tetragonal CsCaP (P4/nmm, #129) was studied in DFT (LDA) (remark: without LO-TO splitting), where its ω_max(Γ) equals 257 cm-1.

TiS (P63/mmc) (at 3 GPa) was studied in DFT (LDA) (remark: doubtful: the average over energy may be far from the value at the Fermi level itself, and can even change the other way), where its DOS near EF (about ±0.2 eV) equals 0.545 states/eV per atom.

rhombohedral GeCl₃ (R3̄, #148) was studied in evGW0@r²SCAN (remark: doubtful: the result may owe much to the strain of another method's geometry), where its reflectance at 589 nm equals 5.985 %, its index of refraction at 589 nm equals 1.648, its index of refraction at 193 nm equals 1.900 and its optical constant k at λ = 193 nm equals 0.000.

tetragonal Rh₃Ni₃Ru₂Al₈ (P4/mmm, #123) (-0.5% isotropic strain within the (001) plane) was studied in HISS, where its volume equals 12 Å^3/atom.

trigonal LaIrCoO₆ (P312, #149) was studied in GAM, where its magnetic moment equals 0.3 μ_B/atom.

orthorhombic BeSiP₂ (Amm2, #38) was studied in DFT-PBEsol, where its B0 equals 94 GPa.

tetragonal Ba₂AgSbO₆ (I4/m, #87) was studied in DFT-PBEsol, where its shear modulus (VRH average) equals 38.57 GPa, its VRH Young's modulus equals 103.7 GPa, its C11 equals 206.6 GPa, its C12 equals 88.48 GPa and its C13 equals 81.98 GPa.

orthorhombic ordered GaSCl₀.₅I₀.₅ (Pmm2, #25) (using the Cr₂S₂ClI cell parameters) was studied in DFT-HSE06, where its calculated lowest direct bandgap equals 1.792 eV.

orthorhombic HfPd₅ (Cmmm, #65) was studied in DFT-r2SCAN, where its density ρ equals 12.64 g/cm^3, its average nearest-neighbour interatomic distance equals 2.775 Å, its lattice constant a equals 3.992 Å, its b-axis length equals 11.72 Å, its cell length c equals 3.992 Å and its Hf-site bond length averaged over the 12 nearest neighbours equals 2.793 Å.

monoclinic NbMo₃SSe₇ (Pm, #6) was studied in GFN1-xTB (tight binding) (remark: doubtful: it relaxed to a cell whose proportions differ from the given one's by over 8%), where its volume equals 19 Å^3/atom.

Within GLLB-SC, tetragonal CaTiPb₂O₆ (P4mm, #99) (+1.5% isotropic strain within the (001) plane) is found to have an electron effective mass of 0.38 m0.

tetragonal Ba₂Cu₃Se₂Te₂ (I4/mmm, #139) was studied in DFT-r2SCAN, where its DOS near EF (about ±0.2 eV) equals 0.137 states/eV per atom.

tetragonal Ti₃WAl₂ (P4/mmm, #123) was studied in HSE12s, where its calculated electronic band gap equals 0.0 eV.

Within DFT-HSE06, rhombohedral potassium niobium oxide (R3m, #160) (-3% isotropic strain within the (112̄0) plane) is found to have a calculated lowest direct bandgap of 4.441 eV, a hole effective mass mh* harmonically averaged over directions of 1.417 m0, a strain-induced change in total energy of 19.43 meV/atom and a mean biaxial stress (tension positive) of -8.971 GPa.

As measured, WC (P-6m2) has a volume of 10.38 Å³/atom (diffraction). α-tungsten monocarbide was studied in WC, where its volume equals 10 Å^3/atom.

orthorhombic In₅GaP₄Sb₂ (Pmm2, #25) was studied in DFT-r2SCAN (remark: doubtful: the gap is so narrow that the bands may be inverted), where its electron effective mass equals 0.03 m0.

Within rev-vdW-DF2, rhombohedral MnZr₃O₈ (R3̄m, #166) (using the MnRh₃O₈ cell parameters) is found to have an onset energy of strong light absorption (abs. coeff. 10/μm) of 2.719 eV, a reflectance at 589 nm of 21.58 %, an index of refraction at 589 nm of 2.735, an optical constant k at λ = 589 nm of 0.020, an index of refraction at 193 nm of 2.013 and an optical constant k at λ = 193 nm of 1.087.

Within HLE17, triclinic Ag₂AlFeCl₆I₂ (P1, #1) (FM) is found to have a magnetic moment of 0.4 μ_B/atom.

L10 AuCu (P4/mmm) (-3% biaxial strain in the (100) plane) was studied in MACE-MPA-0 (machine-learned potential), where its strain-induced change in total energy equals 7.109 meV/atom and its mean biaxial stress (tension positive) equals -2.229 GPa.

Within optB88-vdW, hexagonal MoTaS₂Se₂ (P6̄m2, #187) (using the MoVS₂Se₂ cell parameters) is found to have a DOS near EF (about ±0.2 eV) of 0.466 states/eV per atom.

Within DFT-PBEsol, Ti5Pb (Cmmm) (-0.5% biaxial strain in the (001) plane) is found to have a DOS near EF (about ±0.2 eV) of 1.278 states/eV per atom, a strain-induced change in total energy of 0.431 meV/atom and a mean biaxial stress (tension positive) of -0.533 GPa.

monoclinic AuPTe₂ (Pm, #6) was studied in vdW-DF3-opt2, where its DOS near EF (about ±0.2 eV) equals 0.369 states/eV per atom and its average Fermi velocity equals 5.142 10⁵ m/s.

MoRu4Al3 (Cmmm) was studied in SG4, where its calculated electronic band gap equals 0.0 eV.

Within TASK, SrBiSbB2O7 (R3) is found to have an electron effective mass of 0.64 m0.